DFT results

2H-copper(I) aluminate (P6₃/mmc), at 10 GPa by GGA-PBEsol -> calculated smallest direct gap 2.460 eV
In2SeS (P-6m2) by GW (G0W0 from PBE) -> calculated smallest direct gap 1.102 eV
2H-carborundum, started as wurtzite by GFN1-xTB (tight binding) -> calculated smallest direct gap 4.221 eV [experimental value: SiC (3C, F-43m): smallest direct gap 6.0 eV (298 K)]
CuPt-ordered AlGaAs₂ (R3m), -1.5% uniaxial strain along [0001] by PBEsol0 (remark: doubtful: the k-mesh, or the interpolation on it, may be too coarse) -> calculated smallest direct gap 2.126 eV
WHfO₅ (I4mm) by HSE06@PBE -> calculated smallest direct gap 3.262 eV
Janus SnSSe, -1% biaxial strain in the (0001) plane by HSE -> calculated smallest direct gap 2.024 eV
TiHf₃S₈ (P-4m2) by GGA-PBE -> calculated smallest direct gap 0.369 eV
RbKCd2F6 (Fm-3m) by GGA-PBEsol -> calculated smallest direct gap 2.942 eV
TiSi₃O₈ (Immm) by GGA-PBEsol -> calculated smallest direct gap 1.708 eV
gallium(II) telluride (R3m) by MS2 -> calculated smallest direct gap 0.770 eV [experimental value: GaTe (P63/mmc): smallest direct gap 1.45 eV (film, optical transmission)]
tausonite (strontium titanium oxide) by GW (G0W0 from PBE) -> calculated smallest direct gap 3.715 eV [experimental value: smallest direct gap 3.75 eV (cubic perovskite)]
BiAlO₄ (P-42₁m) by HSE -> calculated smallest direct gap 1.998 eV